Compound	Symmetry	Case	measured	Functional	Remark	V/N [A^3/atom]
Ga2Ti2O7	C2/m	-	-	DFT-PBEsol	-	12
tetragonal WRh4	I4/m	-	-	SevenNet-l3i5 (machine-learned potential)	-	15
AtIBr2	Cmc21	-	-	rVV10	-	39
orthorhombic C3H20N4O10	Fmm2	at 1 GPa	C3H20N4O10 (Fmm2) at ambient pressure: volume = 8.10 Å³/atom (diffraction)	r2SCAN+D3(BJ)	-	8
cubic KSrHfNbO6	F-43m	-	-	WC	-	13
GaAlS3	Cmc21	-	-	rev-vdW-DF2	-	20
orthorhombic CaLaPd2Si4	Amm2	-	-	DFT (r2SCAN)	-	19
trigonal CoCu	P-3m1	at 15 GPa	-	EAM (force field)	-	11
rhombohedral Lu2SiSe	R-3m	-	-	AM05	-	22
PdCuSn6	P-1	-	-	PET-OMat-S (machine-learned potential)	-	24
monoclinic La2Ir5PtCd	Cm	at 20 GPa	-	BEEF-vdW	-	18
orthorhombic Mo3WTe8	Imm2	uniaxially strained by -0.8% along [100]	-	r2SCAN+rVV10	-	26
monoclinic C8H18N2Te4	C2/m	-	-	rVV10	-	14
Pt7Co	Fm-3m	-	-	hybrid DFT (HSE06)	doubtful	15
SrMgSn2Se4	Cmmm	-	-	r2SCAN-L	-	26
monoclinic ZrTaSnS6	Cm	(001) in-plane biaxial strain of -0.5%	-	r2SCAN+D3(BJ)	-	22
tetragonal Ba2Pd4AuSb3	P-4m2	-	-	hybrid DFT (HSE06)	-	24
HfW2S8	P-3m1	-	-	r2SCAN+D3(BJ)	-	25
trigonal Rh7Au2	P-31m	-	-	DFT (LDA)	-	14
triclinic CsB3S5	P1	uniaxially strained by +1.5% along [100]	-	MACE-MPA-0 (machine-learned potential)	-	25
delafossite CuAlO2	R-3m	-	volume = 10.04 Å³/atom (diffraction)	PET-MAD-S 1.6 (machine-learned potential)	-	10
trigonal MgHg2Zn3Te6	P3m1	(10-10) in-plane biaxial strain of -3.6%	-	DFT-PBEsol	-	30
orthorhombic Co2Ge3Si	Aem2	-	-	DFT-PBEsol	-	14
tetragonal ZrNbPd12Sb2	I4/mmm	uniaxially strained by +0.8% along [100]	-	DFT (r2SCAN)	-	16